[DFT (r2SCAN)] Sr2(OH)2ICl (space group P3m1): theoretical bandgap = 3.84 eV
[r2SCAN+U] olivine FeMnSiO4: theoretical bandgap = 2.66 eV
[hybrid DFT (HSE06)] monoclinic NbLa5N6 (space group C2/m, monoclinic): theoretical bandgap = 0.00 eV
[DFT (r2SCAN)] cubic Np3Tl4RbO12 (space group Im-3m, cubic): theoretical bandgap = 0.00 eV
[hybrid DFT (HSE06)] 4H(a)-TaSe2: theoretical bandgap = 0.00 eV [observed: TaSe2 (2H, P63/mmc): band gap 0 eV (a metal, no gap)]
[hybrid DFT (HSE06)] tetragonal MnRb2HCl6 (space group I4/mmm, tetragonal): theoretical bandgap = 2.43 eV
[r2SCAN+rVV10] monoclinic PaBa2K3S6 (space group C2/m, monoclinic): theoretical bandgap = 2.30 eV
[hybrid DFT (HSE06)] monoclinic TcNaF5 (space group C2/c, monoclinic): theoretical bandgap = 3.50 eV
[r2SCAN+rVV10] monoclinic HgBa2Br6 (space group P21/c, monoclinic): theoretical bandgap = 2.59 eV
[hybrid DFT (HSE06)] BaW6O18 (space group P6mm): theoretical bandgap = 0.00 eV
[r2SCAN+U] tetragonal PuUBa2O6 (space group I4/m, tetragonal): theoretical bandgap = 1.58 eV
[r2SCAN+rVV10] C14H15FeNO2 (space group P21): theoretical bandgap = 2.95 eV
[GW (G₀W₀@r2SCAN)] orthorhombic PbSr2O4 (space group Pbam, orthorhombic): theoretical bandgap = 2.97 eV [observed: band gap 1.75 eV (orthorhombic Pbam, powder, 300 K, UV-Vis diffuse reflectance)]
[hybrid DFT (HSE06)] monoclinic BiF5 (space group C2/c, monoclinic): theoretical bandgap = 4.18 eV
[hybrid DFT (HSE06)] rhombohedral CsRbB2F8 (space group R-3m, rhombohedral): theoretical bandgap = 10.10 eV
[hybrid DFT (HSE06)] Ag5CuBr8 (space group I-4): theoretical bandgap = 0.00 eV
[r2SCAN+rVV10] orthorhombic InRaP (space group Pnma, orthorhombic): theoretical bandgap = 0.00 eV
[DFT (r2SCAN)] rhombohedral ZrH2Po (space group R3m, rhombohedral): theoretical bandgap = 0.27 eV
[hybrid DFT (HSE06)] monoclinic Ca3Cu2NiP4O16 (space group P21, monoclinic): theoretical bandgap = 3.78 eV
[hybrid DFT (HSE06)] orthorhombic GaGd3O6 (space group Cmc21, orthorhombic): theoretical bandgap = 5.28 eV
[hybrid DFT (HSE06)] monoclinic Mn3Co2S8 (space group C2/m, monoclinic): theoretical bandgap = 1.12 eV
[DFT (r2SCAN)] tetragonal ZnPd3Y2Si4 (space group P-4m2, tetragonal): theoretical bandgap = 0.00 eV
[hybrid DFT (HSE06)] tetragonal Cd2KCs2Br7 (space group I4/mmm, tetragonal): theoretical bandgap = 2.70 eV
[hybrid DFT (HSE06)] KHg2RuCl8 (space group P-1): theoretical bandgap = 2.26 eV
[DFT (r2SCAN)] tetragonal Ga4AuAg3Sr2 (space group P-4m2, tetragonal): theoretical bandgap = 0.00 eV
[hybrid DFT (HSE06)] tetragonal CuAg2PS4 (space group I-4, tetragonal): theoretical bandgap = 2.34 eV
[hybrid DFT (HSE06)] trigonal CeLa2P3 (space group P-3m1, trigonal): theoretical bandgap = 0.00 eV
[hybrid DFT (HSE06)] NaZnVO4 (space group I-4): theoretical bandgap = 4.89 eV
[hybrid DFT (HSE06)] rhombohedral SnLa2SrO6 (space group R3, rhombohedral): theoretical bandgap = 5.10 eV
[DFT (r2SCAN)] orthorhombic Ru5NiY6 (space group Immm, orthorhombic): theoretical bandgap = 0.00 eV
[r2SCAN+rVV10] triclinic C8H16Au2N8Pt (space group P-1, triclinic): theoretical bandgap = 1.98 eV
[hybrid DFT (HSE06)] monoclinic AcS2 (space group P21/c, monoclinic): theoretical bandgap = 1.72 eV